{"compound": "CoRh7", "space_group": "Fm-3m", "method": "PET-OMat-S (machine-learned potential)", "remark": "not the ground state", "polycrystalline longitudinal sound velocity [km/s]": 5.858, "speed of sound (shear waves, polycrystal) [km/s]": 3.393, "Debye temperature ΘD from the average sound velocity [K]": 468.1}
{"compound": "rhombohedral Nb3C2", "space_group": "R-3c", "method": "r²SCAN", "calculated band-gap energy [eV]": 0.0}
{"compound": "chalcopyrite zinc silicon arsenide", "method": "GGA-PBEsol", "remark": "doubtful", "static εr": 15}
{"compound": "cubic perovskite barium stannate", "method": "GGA-PBEsol", "calculated band-gap energy [eV]": 0.8, "experimental value": "band gap = 3.17 eV (cubic perovskite, single crystal, 5 K, optical absorption)"}
{"compound": "Y4NiCu3", "space_group": "P4/mmm", "method": "PET-OMat-S (machine-learned potential)", "formation energy per atom [eV atom⁻¹]": -0.3}
{"compound": "monoclinic Ga2ZnSrO5", "space_group": "C2", "method": "r²SCAN", "formation energy per atom [eV atom⁻¹]": -2.1}
{"compound": "monoclinic TaLi3Se3S", "space_group": "Cm", "method": "r²SCAN", "hole effective mass mh* harmonically averaged over directions [m_0]": 1.394}
{"compound": "trigonal In4P3As", "space_group": "P3m1", "system": "+2.4% [0001] uniaxial strain", "method": "r²SCAN", "volume per atom [A^3/atom]": 27}